Simulation summary

1. perovskite KNiF3: LDA+U (remark: not the ground state) largest spin moment on one atom 1.872 μB; vs experiment: ordered moment 2.2 μB (cubic, for Ni, 4.2 K)
2. fcc Ir (Fm-3m): AM05 density of states within about 0.2 eV of the Fermi level 0.857 states/eV per atom, mean Fermi velocity 8.319 10⁵ m/s
3. Pb3In2O5F2 (I4/mmm): r²SCAN hole mass (harmonic mean over directions) 0.774 m_e
4. ordered K1.5Na0.5TeO3 (P-3), -1.2% biaxial strain in the (0001) plane: PBE+D3(BJ) hole mass (harmonic mean over directions) 1.949 m_e
5. SiBr3 (C2/m): SevenNet-l3i5+D3(BJ) (machine-learned potential) (remark: without LO-TO splitting) top optical phonon 537 cm-1
6. In4GaAl2As7 (R3m): PBE volume 27.0 Å³/atom
7. ordered SnS0.5Se0.5 (Pmn21), +1.5% biaxial strain in the (010) plane: rev-vdW-DF2 mean electron mass 0.20 m_e
8. Rb2N2O3S3 (Pm): SCAN (remark: doubtful: it includes the strain energy of another functional's geometry) energy of formation -0.52 eV/atom
9. CrTaSe4 (Cmmm): PBE net moment 0.46 μB/atom
10. ordered Ba0.5Sr0.5TiO3 (R3m), -1% biaxial strain in the (0001) plane: HSEsol computed smallest direct gap 3.450 eV; vs experiment: Ba0.5Sr0.5TiO3 (alloy, Pm-3m): smallest direct gap 3.96 eV (film, optical transmittance)
11. Ga2AlAs3 (Imm2), +0.8% uniaxial strain along [010]: SevenNet-0 (machine-learned potential) volume 23.8 Å³/atom
12. Ba3Al2TiO8 (Cm), -0.5% biaxial strain in the (001) plane: PBEsol longest distance from O to its first shell of neighbours 2.078 Å, strain normal to the (001) plane 0.564 %
13. Ca3Ru2NiO9 (Cmcm): PBE+U lattice constant a 5.597 Å, lattice constant b 9.399 Å, lattice constant c 13.72 Å
14. NiClI, isolated sheet: vdW-DF2 computed band gap 0.43 eV
15. La2PdCoSi4 (Amm2): PBEsol lattice constant a 6.514 Å, lattice constant b 3.928 Å, lattice constant c 11.48 Å, density 6.283 g/cm³, mean distance to the nearest neighbour 2.520 Å, shortest distance from Pd to its first shell of neighbours 2.439 Å
16. GeSiC2 (P-6m2): LDA volume 14.4 Å³/atom
17. Li2AgAl3O6 (C2/m), -0.8% biaxial strain in the (001) plane: PBE+D3(BJ) (remark: doubtful) hole mass (harmonic mean over directions) 3.657 m_e
18. ordered Ta0.5Nb0.5C (P-6m2): optB88-vdW computed band gap 0.00 eV
19. Na4Au2SbAs (Amm2), -1.5% biaxial strain in the (100) plane: PET-OMAD-S (machine-learned potential) energy relative to the unstrained cell 1.981 meV/atom, mean in-plane stress, positive in tension -0.908 GPa
20. Ge6SeTe5 (Cm), +1% biaxial strain in the (001) plane: PBEsol (remark: doubtful) hole mass (harmonic mean over directions) 0.153 m_e
21. LaLuO3 (P21/m), -1.2% biaxial strain in the (100) plane: PET-OMat-S+D3(BJ) (machine-learned potential) volume 14.1 Å³/atom
22. WZ InAs: PBE (remark: without LO-TO splitting) top optical phonon 201 cm-1; vs experiment: InAs (P63mc): highest zone-centre phonon 217.2 cm⁻¹ (nanostructure, 78 K, Raman scattering)
23. LuNi2Ge2 (I4/mmm): r²SCAN energy of formation -0.65 eV/atom
24. In5BP2As4 (P1): PET-OMAD-S+D3(BJ) (machine-learned potential) shear modulus (Hill average) 26.73 GPa, Young's modulus (Hill average) 69.18 GPa, Poisson's ratio (Hill average) 0.294, longitudinal speed of sound in a polycrystal 4.135 km/s, transverse speed of sound in a polycrystal 2.233 km/s, elastic Debye temperature 255.7 K